Crystal & Space group & System & Theory & Remark & Cell volume per atom [Å3/atom] & experiment \\
\hline
rhombohedral Mg$_2$TiGeSe$_6$ & #146 & - & HSE12s & - & 22.3 & - \\
LiRuF6 & P312 & +1% biaxial strain in the (11-20) plane & PBEsol & - & 12.3 & - \\
monoclinic SrCaI$_4$ & #10 & - & HSE06+D3 & - & 44.7 & - \\
monoclinic Y$_2$In$_2$Se$_5$S & #8 & ε_[001] = -1.5%, uniaxial & HSE06+D3(BJ) & - & 26.8 & - \\
tetragonal TiNb$_2$Mn$_3$ & #123 & - & SevenNet-l3i5 (machine-learned potential) & - & 14.0 & - \\
tetragonal Sr$_2$AgGa & #123 & - & MACE-MPA-0 (machine-learned potential) & - & 30.5 & - \\
Sn4SiGe5 & Cm & - & LDA & - & 25.7 & - \\
trigonal Pb$_2$CoZnO$_2$Se$_2$ & #156 & - & HSE06 & not the ground state & 20.9 & - \\
rock-salt MgSe & Fm-3m & +3.6% uniaxial strain along [001] & PET-OMAD-S (machine-learned potential) & - & 20.6 & - \\
rhombohedral Cs$_3$Sc$_2$AlSb$_3$H$_3$ & #146 & - & HSE06 & - & 32.3 & - \\
rhombohedral Sc$_4$Al$_3$N$_7$ & #160 & - & PET-OMat-S (machine-learned potential) & - & 10.2 & - \\
orthorhombic CrB$_4$ & #71 & ε_[100] = -1.6%, uniaxial & HSE06 & - & 7.2 & unstrained CrB4 (Immm): volume 7.45 Å³/atom (diffraction) \\
famatinite-type Cu$_3$SbSe$_4$ & - & - & HSE06 & - & 22.9 & volume 22.59 Å³/atom (diffraction) \\
trigonal Mg$_2$H$_2$O$_3$ & #164 & - & LDA & - & 8.0 & - \\
PdAl & P213 & +2% biaxial strain in the (001) plane & optB88-vdW & - & 15.2 & - \\
hexagonal NbIrZn & #187 & - & PBEsol & - & 14.9 & - \\
ScAlO3 & Pmc21 & - & r2SCAN+rVV10 & - & 10.0 & ScAlO3 (Pnma): volume 9.30 Å³/atom (293 K, diffraction) \\
tetragonal Ti$_2$TaIr & #131 & - & HSE06 & - & 16.0 & - \\
GaB3N3As & R3m & - & r2SCAN & - & 9.2 & - \\
monoclinic Ti$_6$Al$_2$InN$_3$ & #12 & - & HSE06 & - & 13.4 & - \\
HfTiMo2 & P4/mmm & - & WC & - & 16.6 & - \\
orthorhombic InGaB$_2$N$_4$ & #38 & ε_[010] = +3.6%, uniaxial & LDA & - & 9.2 & - \\
orthorhombic AuAgIn$_3$Sn & #25 & - & PBEsol & - & 23.9 & - \\
orthorhombic RbMgAuTe$_2$ & #67 & - & SOGGA & - & 32.2 & - \\
tetragonal NbV$_2$In & #123 & - & r2SCAN+rVV10 & - & 16.3 & - \\
NaGaAs & C2/m & at 1.5 GPa & PET-MAD-S 1.6 (machine-learned potential) & - & 22.2 & - \\
rhombohedral MoAg$_2$ & #166 & - & EAM (force field) & - & 17.4 & - \\
Ga5Al2As4Sb3 & R3m & -0.5% biaxial strain in the (10-10) plane & r2SCAN & - & 25.3 & - \\
AlGaSnI6 & R3 & - & r2SCAN+D3(BJ) & - & 41.0 & - \\
tetragonal MgRh$_2$NiC & #123 & - & PBEsol & - & 12.2 & - \\
Hf2Ti2O & P-3m1 & - & HSEsol & - & 16.0 & - \\
MgY2Al & Immm & - & HSE06 & - & 24.9 & - \\